How well do first-principles methods describe LuAsO4 (I41/amd)?

Lattice constant a. Calculations give 6.999 Å with HSE06, 6.974 Å with PBEsol and 6.958 Å with r2SCAN. Experiment gives 6.949 Å (diffraction) and 6.952 Å (zircon).

Highest zone-center phonon (calculated without LO-TO splitting). Calculations give 831.8 cm⁻¹ with PET-OMAD-S (machine-learned potential), 867.2 cm⁻¹ with PBEsol, 911 cm⁻¹ with HSE06 and 890 cm⁻¹ with r2SCAN. Experiment gives 905 cm⁻¹ (polarised Raman).

Lattice constant c. Calculations give 6.249 Å with PBEsol, 6.254 Å with HSE06 and 6.234 Å with r2SCAN. Experiment gives 6.227 Å (zircon) and 6.23 Å (zircon).

Volume. Calculations give 12.67 Å³/atom with HSE06, 12.51 Å³/atom with r2SCANh, 13.02 Å³/atom with PBE, 12.5 Å³/atom with N12, 12.84 Å³/atom with PET-OMat-S (machine-learned potential), 12.46 Å³/atom with r2SCAN+rVV10, 12.71 Å³/atom with MACE-MPA-0+D3(BJ) (machine-learned potential), 12.28 Å³/atom with LDA, 13.06 Å³/atom with PET-OMAD-S (machine-learned potential), 12.67 Å³/atom with PBEsol and 12.57 Å³/atom with r2SCAN. Measurements give 12.53 Å³/atom (diffraction).